{"formula": "(110)-oriented ScAg8 surface", "sg": "I4/mmm, tetragonal", "case": "18.3 Å thick film", "xc": "PET-OMat-S (machine-learned potential)", "surface energy [J/m2]": 0.75}
{"formula": "Ca3ScNBi2", "sg": "Immm, orthorhombic", "xc": "PBEsol", "density of states within about 0.4 eV of the Fermi level [states/eV per atom]": 0.091}
{"formula": "(110)-oriented Ru5Pt4 surface", "sg": "I4/mmm, tetragonal", "case": "11.5 Å thick film", "xc": "HISS", "density of states within about 0.2 eV of the Fermi level [states/eV per atom]": 0.668}
{"formula": "ScPd2AgGa2", "sg": "P-3m1", "case": "(10-10) surface, 7.6 Å film", "xc": "HSE06", "remark": "doubtful: it includes the strain energy of another functional's geometry", "surface energy [J/m2]": 1.35}
{"formula": "cubic Hf3N4", "sg": "I-43d, cubic", "case": "Y replacing Hf, 1-in-12 replacement", "measured": "undoped Hf3N4 (I-43d): band gap 2.05 eV (soft X-ray absorption and emission spectroscopy)", "xc": "HSE06", "remark": "doubtful: the k-mesh, or the interpolation on it, may be too coarse", "computed widest gap near the Fermi level [eV]": 1.924}
{"formula": "CaAg3Ga2", "sg": "P6/mmm", "case": "neutral Ga vacancy, 36-atom cell", "xc": "r2SCAN", "mean outward shift of the defect site's first shell of neighbours [Å]": -0.071, "largest shift of a host atom [Å]": 0.155}
{"formula": "Ti2VMoC4", "sg": "R3m, rhombohedral", "case": "Nb replacing Ti (site 1 of 2), 1-in-8 replacement", "xc": "HSE06", "remark": "doubtful: the cell isn't fully relaxed", "density of states within about 0.4 eV of the Fermi level [states/eV per atom]": 0.213}
{"formula": "Rh2Au3Zn4", "sg": "P-3m1, trigonal", "case": "neutral Rh on the Au site (next to 6 Rh and 8 Zn), 36-atom simulation cell, with respect to the elemental phases", "xc": "LDA", "remark": "doubtful: it includes the strain energy of another functional's geometry", "defect formation energy [eV]": -0.17}
{"formula": "(001)-oriented NaHF2 surface", "sg": "Pnnm, orthorhombic", "case": "10.3 Å thick film", "xc": "SCAN+rVV10", "computed band gap [eV]": 7.42}
{"formula": "Cs12Pt6CP11", "sg": "P1, triclinic", "xc": "r2SCAN", "largest spin moment on one atom [μB]": 0.214}
{"formula": "(11-20)-oriented Y3Bi2S surface", "sg": "P-3m1, trigonal", "case": "8.4 Å thick film", "xc": "vdW-DF2", "computed band gap [eV]": 0.00}
{"formula": "Zr4Nb2C3N3", "sg": "C2/m, monoclinic", "xc": "PBEsol", "density of states within about 0.4 eV of the Fermi level [states/eV per atom]": 0.266}
{"formula": "VCr2Mn", "sg": "F-43m, cubic", "xc": "PBEsol+DMFT", "largest lasting moment of a d shell in the paramagnet [μB]": 0.467, "largest instantaneous moment of a d shell [μB]": 2.150, "mass enhancement of the quasiparticles": 1.444}
{"formula": "SrNi2Si2", "sg": "I4/mmm, tetragonal", "case": "neutral Si on the Ni site, cell size N_atoms = 25", "xc": "r2SCAN", "density of states within about 0.4 eV of the Fermi level [states/eV per atom]": 0.491}
{"formula": "KReBr6", "sg": "R-3, rhombohedral", "xc": "HSE06", "largest spin moment on one atom [μB]": 1.801}
{"formula": "(100)-oriented Al6AsSb5 surface", "sg": "C2, monoclinic", "case": "12.9 Å thick film", "xc": "HSE12", "computed band gap [eV]": 1.48}
{"formula": "(110)-oriented IrIn3 surface", "sg": "Pnma, orthorhombic", "case": "13.9 Å thick film", "xc": "vdW-DF3-opt1", "remark": "doubtful: it includes the strain energy of another functional's geometry", "surface energy [J/m2]": 0.99}
{"formula": "Nb3V3Pt2", "sg": "R32", "xc": "MACE-MPA-0 (machine-learned potential)", "elastic constant C44 [GPa]": 84.75, "Poisson's ratio (Hill average)": 0.337, "longitudinal speed of sound in a polycrystal [km/s]": 5.275, "transverse speed of sound in a polycrystal [km/s]": 2.615, "elastic Debye temperature [K]": 348.1}
{"formula": "Be2H4BNO3F2", "sg": "R3, rhombohedral", "case": "Ge replacing B, 1-in-4 replacement", "xc": "SevenNet-l3i5+D3(BJ) (machine-learned potential)", "substitution energy [eV]": 4.01}
{"formula": "LaNi4In6", "sg": "I-42m, tetragonal", "xc": "r2SCAN", "volume [Å³/atom]": 19.6}
{"formula": "(110)-oriented Rh3PtAl4 surface", "sg": "P4/mmm, tetragonal", "case": "6.2 Å thick film", "xc": "HSE06", "density of states within about 0.2 eV of the Fermi level [states/eV per atom]": 0.334}
{"formula": "(100)-oriented In2GaP2As surface", "sg": "I-4m2, tetragonal", "case": "6.1 Å thick film", "xc": "r2SCAN", "electron affinity [eV]": 4.69}
{"formula": "RuPt2Al4", "sg": "R-3m", "xc": "LDA", "density of states within about 0.4 eV of the Fermi level [states/eV per atom]": 0.293}
{"formula": "Cs2PuO2Br4", "sg": "C2/m, monoclinic", "xc": "r2SCAN", "largest spin moment on one atom [μB]": 2.316}